ferroelectric sodium nitrite by r²SCAN -> ΔHf -0.9 eV atom⁻¹; vs expt.: formation enthalpy -358.7 kJ/mol (298 K)
AuCs2Ge4Rb (Pmmn, #59) by r²SCAN+rVV10 -> ΔHf -0.3 eV atom⁻¹
Ba2CuOsO6 (I4/mmm) by r²SCANh -> ΔHf -1.9 eV atom⁻¹
Rh3AlC (Pm-3m) by r²SCAN -> ΔHf -0.3 eV atom⁻¹
Eu2Ge2O7 (C2/m, #12) by r²SCAN -> ΔHf -2.5 eV atom⁻¹
PbB6 (Pm-3m) by r²SCAN -> ΔHf 0.1 eV atom⁻¹
NiSi5P4 (I-4) by r²SCAN+rVV10 -> ΔHf -0.2 eV atom⁻¹
BaCsI6Lu (P-31c, #163) by GGA-PBE -> ΔHf -1.6 eV atom⁻¹
CuILa (P-3m1, #164) by GGA-PBE -> ΔHf -0.8 eV atom⁻¹
CsSnI3 (cesium tin iodide) (Cmcm, #63) by r²SCAN -> ΔHf -1.1 eV atom⁻¹
FeO (iron(II) oxide) (Ama2, #40) by r²SCAN+U -> ΔHf -1.3 eV atom⁻¹; vs expt.: FeO (Fm-3m): formation enthalpy -272 kJ/mol (powder, tabulated thermochemical value)
Br2Cl4MoTi (P2/c, #13) by r²SCAN+U+rVV10 -> ΔHf -1.5 eV atom⁻¹
Bi3Eu (Pm-3m, #221) by r²SCAN -> ΔHf -0.5 eV atom⁻¹
CNNbTa (R3m, #160), spin-unpolarized by r²SCAN -> ΔHf -0.9 eV atom⁻¹
KMo2S4 (P-1, #2) by r²SCAN+rVV10 -> ΔHf -1.1 eV atom⁻¹
Na2BaO2 (C2/c) by HSE -> ΔHf -1.6 eV atom⁻¹
La2PbSe4 (I-42d, #122) by r²SCAN+rVV10 -> ΔHf -1.9 eV atom⁻¹
Fe2As (diiron arsenide) (P4/nmm, #129) by r²SCAN -> ΔHf 0.0 eV atom⁻¹
Ir2Mg2Si (C2/c, #15), spin-unpolarized by r²SCAN -> ΔHf -0.6 eV atom⁻¹
Lu13Ni5 (Immm) by r²SCAN -> ΔHf -0.2 eV atom⁻¹
Ge2LaPt2 (P4/nmm, #129), spin-unpolarized by r²SCAN -> ΔHf -1.0 eV atom⁻¹
GaIO (Pca21, #29) by r²SCAN+D4 -> ΔHf -1.4 eV atom⁻¹
AuBrCs2F8 (Immm, #71) by r²SCAN+rVV10 -> ΔHf -1.9 eV atom⁻¹
ordered AgGa0.5Al0.5Te2 (I-4, #82) by r²SCAN+rVV10 -> ΔHf -0.3 eV atom⁻¹
Mn3Cr2Se6 (R-3) by r²SCAN -> ΔHf -0.8 eV atom⁻¹
In2Se4Sr (I422, #97) by r²SCAN+rVV10 -> ΔHf -1.2 eV atom⁻¹
Al11Ho3 (Immm, #71) by GGA-PBE -> ΔHf -0.3 eV atom⁻¹
C19F5Tl (P1, #1), spin-unpolarized by r²SCAN+rVV10 -> ΔHf -0.5 eV atom⁻¹
Li2PbO3 (lithium metaplumbate) (C2/c, #15) by GGA-PBE -> ΔHf -1.4 eV atom⁻¹
RhO(OH) (rhodium oxyhydroxide) (Pmn21, #31) by r²SCAN+U -> ΔHf -1.1 eV atom⁻¹
BC4CoN4 (P42/mcm, #132) by r²SCAN -> ΔHf 0.1 eV atom⁻¹
CCrGeTi (P63mc, #186) by r²SCAN -> ΔHf -0.5 eV atom⁻¹